First-principles data

Q: What does DFT-PBEsol give for trigonal CGaHfTa (space group P-3m1)?
A: The density of states N(E) averaged over approximately E<sub>F</sub> ± 0.2 eV is 0.283 states/eV per atom, the arithmetic mean of the Voigt and Reuss shear moduli is 120.4 GPa, the aggregate Young's modulus Y (VRH) is 294.6 GPa, the C<sub>11</sub> is 338.6 GPa, the C<sub>12</sub> is 92.49 GPa and the C<sub>13</sub> is 109.8 GPa.

Task: estimate the PET-OMat-S (machine-learned potential) result for CdHg4Te5 (space group Imm2).
Answer: arithmetic mean of the Voigt and Reuss shear moduli 15.39 GPa, aggregate Young's modulus Y (VRH) 40.09 GPa, Poisson's ratio (Voigt–Reuss–Hill average) 0.302, longitudinal wave velocity of the polycrystalline aggregate 2.789 km/s, polycrystalline transverse sound velocity 1.485 km/s and θ<sub>D</sub> from the mean sound velocity 148.3 K
Experimentally, Hg0.8Cd0.2Te (alloy, F-43m) has a Young's modulus of 48.1 GPa (single crystal, (111) face, Bridgman-grown).

Task: estimate the DFT (LDA) result for tetragonal Ag<sub>3</sub>Cu (space group I4/mmm).
Answer: density of states N(E) averaged over approximately E<sub>F</sub> ± 0.2 eV 0.269 states/eV per atom and average Fermi velocity 12.66 10⁵ m/s

Task: estimate the hybrid DFT (HSE06) result for tetragonal CdCu<sub>2</sub>O<sub>2</sub>Se<sub>2</sub>Sr<sub>2</sub> (space group I4/mmm).
Answer: V/N 18 Å^3/atom

Task: estimate the DFT (r2SCAN) result for tetragonal La<sub>2</sub>Mg<sub>2</sub>Pd (space group I4/mmm) (biaxially strained by +1.5% in the (001) plane) (remark: without LO-TO splitting).
Answer: top zone-centre optical mode 210 cm-1

Q: What does PET-OMat-S (machine-learned potential) give for MgSnO3 (space group P21/m) (-2.4% uniaxial strain along [010])?
A: The V/N is 13 Å^3/atom.

Task: estimate the DFT (r2SCAN) result for LaInO3 (space group P63/mmc) (-3% uniaxial strain along [11-20], other dimensions held).
Answer: min. optical phonon freq. at Γ (imag. as negative) 68.98 cm-1, direction-averaged optical dielectric constant 4.163 and polarization-averaged long-wavelength refractive index 2.040

Q: What does HSEsol give for cubic PtRu<sub>3</sub> (space group Pm-3m) (at the lattice parameters of Fe<sub>3</sub>Pt)?
A: The calculated electronic band gap is 0.0 eV.

Task: estimate the DFT (LDA) result for rhombohedral Ag<sub>3</sub>Te<sub>8</sub>Y<sub>3</sub>Zr (space group R-3m) (remark: doubtful: the gap is so narrow that the bands may be inverted).
Answer: hole effective mass (harmonic mean over directions) 0.217 m_0

Q: What does DFT-PBEsol give for trigonal GeSi<sub>3</sub>Sn<sub>2</sub> (space group P3m1) (remark: without LO-TO splitting)?
A: The top zone-centre optical mode is 452 cm-1.

Q: What does PET-OMat-S (machine-learned potential) give for orthorhombic FHOZn (space group Pnma) (remark: without LO-TO splitting)?
A: The top zone-centre optical mode is 3533 cm-1.

Task: estimate the hybrid DFT (HSE06) result for TiNb2AlC3 (space group R3m).
Answer: density of states N(E) averaged over approximately E<sub>F</sub> ± 0.2 eV 0.597 states/eV per atom

Q: What does PET-MAD-S 1.6+D3(BJ) (machine-learned potential) give for cubic Ag<sub>3</sub>NbSe<sub>4</sub> (space group P-43m)?
A: The longitudinal wave velocity of the polycrystalline aggregate is 2.504 km/s, the polycrystalline transverse sound velocity is 1.351 km/s and the θ<sub>D</sub> from the mean sound velocity is 146.1 K.

Q: What does DFT (r2SCAN) give for MgSc3O (space group Pm-3m) (+1.5% shear strain between [110] and [001])?
A: The calculated electronic band gap is 0.0 eV.

Q: What does SevenNet-l3i5 (machine-learned potential) give for tetragonal BiCs<sub>2</sub>PSr<sub>2</sub> (space group P4mm) (remark: without LO-TO splitting)?
A: The top zone-centre optical mode is 186 cm-1.

Task: estimate the MS1 result for tetragonal BaCu<sub>2</sub>Mg<sub>2</sub> (space group I4/mmm).
Answer: density of states N(E) averaged over approximately E<sub>F</sub> ± 0.2 eV 0.525 states/eV per atom

Task: estimate the DFT (LDA) result for AlGa4N5 (space group I4/m) (remark: doubtful: it includes the strain energy of another functional's geometry).
Answer: formation enthalpy -0.6 eV/atom

Q: What does DFT (r2SCAN) give for monoclinic Pd<sub>3</sub>Pt<sub>6</sub>ScY<sub>2</sub> (space group C2/m)?
A: The calculated electronic band gap is 0.0 eV.

Task: estimate the DFT-PBEsol result for monoclinic Cd<sub>2</sub>O<sub>7</sub>P<sub>2</sub> (space group C2/m).
Answer: V/N 12 Å^3/atom
Measurements on Cd2O7P2 (P-1) find a volume of 12.12 Å³/atom (292 K, diffraction).

Task: estimate the DFT-PBEsol result for orthorhombic AsIn<sub>3</sub>P<sub>2</sub> (space group Pmm2).
Answer: arithmetic mean of the Voigt and Reuss shear moduli 30.31 GPa, aggregate Young's modulus Y (VRH) 78.38 GPa, Poisson's ratio (Voigt–Reuss–Hill average) 0.293, empirically estimated Vickers hardness 4.577 GPa and longitudinal wave velocity of the polycrystalline aggregate 4.519 km/s

Task: estimate the DFT (r2SCAN) result for orthorhombic AlAs<sub>3</sub>BGa (space group C222<sub>1</sub>) (remark: without LO-TO splitting).
Answer: top zone-centre optical mode 587 cm-1

Q: What does rSCAN give for cubic TiVW<sub>2</sub> (space group F-43m)?
A: The calculated electronic band gap is 0.0 eV.

Task: estimate the PET-OMat-S (machine-learned potential) result for trigonal Ga<sub>2</sub>LaSi<sub>2</sub> (space group P-3m1) (remark: without LO-TO splitting).
Answer: top zone-centre optical mode 284 cm-1

Task: estimate the PET-MAD-S 1.6 (machine-learned potential) result for wurtzite GeSi (space group P6<sub>3</sub>mc).
Answer: min. optical phonon freq. at Γ (imag. as negative) 81.09 cm-1